MgZnO$_2$ in Cm, +4.5% strain applied along the [010] axis by GGA-PBE → lattice constant a 10.81 Å, lattice constant b 3.421 Å, lattice constant c 11.00 Å, density 4.075 g/cm³, mean distance to the nearest neighbour 1.996 Å, shortest distance from O to its first shell of neighbours 1.987 Å
yttrium orthoaluminate (YAlO$_3$) in R-3c, (0001) biaxial strain, ε = +3% by GGA-PBE → lattice constant a 5.464 Å, lattice constant c 12.58 Å, density 5.019 g/cm³, mean distance to the nearest neighbour 2.014 Å, shortest distance from Y to its first shell of neighbours 2.284 Å, longest distance from Y to its first shell of neighbours 2.284 Å; vs lab value: unstrained YAlO3 (orthorhombic perovskite, Pnma): density = 5.35 g/cm³
HfZrSn$_2$Se$_8$, isolated sheet by GGA-PBEsol → lattice constant a 7.475 Å, lattice constant b 13.26 Å, mean distance to the nearest neighbour 2.675 Å, height between the outermost atoms 3.175 Å, shortest distance from Se to its first shell of neighbours 2.658 Å, longest distance from Se to its first shell of neighbours 2.768 Å
Cu3AsSe4 in I-42m by GGA-PBEsol → lattice constant a 5.540 Å, lattice constant c 10.98 Å, density 5.732 g/cm³, mean distance to the nearest neighbour 2.376 Å, shortest distance from Se to its first shell of neighbours 2.360 Å, longest distance from Se to its first shell of neighbours 2.471 Å; vs lab value: a = 5.57, c = 10.957 Å (tetragonal, sphalerite-like), density = 5.61 g/cm³
actinium dihydride (AcH$_2$) in Fm-3m, -2.25% strain applied along the [111] axis by r²SCAN → lattice constant a 5.891 Å, density 7.447 g/cm³, mean distance to the nearest neighbour 2.533 Å, shortest distance from Ac to its first shell of neighbours 2.533 Å, longest distance from Ac to its first shell of neighbours 2.557 Å, mean transverse strain 0.388 %; vs lab value: unstrained AcH2 (CaF2 type, Fm-3m): a = 5.67 Å (hydrogen content uncertain, AcH2+x, X-ray diffraction); unstrained AcH2 (fcc, Fm-3m): density = 8.35 g/cm³
HfNbTi$_2$O$_8$ in Cmmm by GGA-PBEsol → lattice constant a 6.635 Å, lattice constant b 6.669 Å, lattice constant c 6.108 Å, density 6.084 g/cm³, mean distance to the nearest neighbour 1.991 Å
In$_3$GaP$_4$ in R3m by GGA-PBE → lattice constant a 4.135 Å, lattice constant c 40.60 Å, density 4.458 g/cm³, mean distance to the nearest neighbour 2.503 Å, shortest distance from Ga to its first shell of neighbours 2.384 Å, longest distance from Ga to its first shell of neighbours 2.492 Å
sodium iron arsenide (NaFeAs) in P4/nmm, -2% strain applied along the [001] axis by GGA-PBE (remark: doubtful) → lattice constant a 3.942 Å, lattice constant c 6.755 Å, density 4.864 g/cm³, mean distance to the nearest neighbour 2.559 Å, shortest distance from Na to its first shell of neighbours 2.992 Å, longest distance from Na to its first shell of neighbours 3.137 Å; vs lab value: unstrained NaFeAs (tetragonal, P4/nmm): a = 3.949, c = 7.04 Å (powder, diffraction)